## antiperovskite MgCo₃C (Pm3̄m, #221)
PBE results
density: 6.627 g/cm3
average nearest-neighbour interatomic distance: 2.039 Å
lattice constant a: 3.766 Å
mean distance d_avg of the 12 nearest atoms from the Mg site: 2.663 Å
expt.: a = 3.802 Å (powder X-ray diffraction)

## In8As5Sb3 (Pmm2), Pmm2 order with 54% unlike pairs
PET-OMat-S (machine-learned potential) results
E_f: -0.2 eV per atom

## lead cadmium chloride (PbCdCl₄) (P4/mmm, #123)
LDA results
V/N: 24 Å³/atom

## stannic sulfide, free-standing 2D crystal, +1.5% biaxial strain in its plane
PBEsol results
frequency of the lowest Γ-point optical mode (negative values denote imaginary frequencies): 192.7 1/cm

## intermetallic Fe₄Co₃Pd (Cmmm, #65)
PBE results
magnetic moment per atom: 2.1 μB per atom

## ordered PbS₀.₄Se₀.₆ (C2/m, #12)
PBEsol results
remark: doubtful
m_e*: 0.13 m₀

## BaAgNiP2 (I-4m2)
PBEsol results
E_f: -0.5 eV per atom

## KSrCO₃F (P6̄m2, #187), +2% biaxial strain in the (0001) plane, other dimensions held
PBE results
m_e*: 0.61 m₀

## Mg3Zn2CdS3Se3 (P31m)
r2SCAN results
E_f: -1.2 eV per atom

## yttrium mercury vanadium oxide (YHgV₃O₈) (Cmc2₁, #36)
PBE+U results
E_f: -2.5 eV per atom

## Ge₂BiSb₃Te₈ (Pm, #6)
MACE-MPA-0 (machine-learned potential) results
E_f: 0.0 eV per atom

## ordered Mg₀.₅Zn₀.₅SnO₃ (R3, #146), on the lattice of CdZnSn2O6
r2SCAN results
m_e*: 0.25 m₀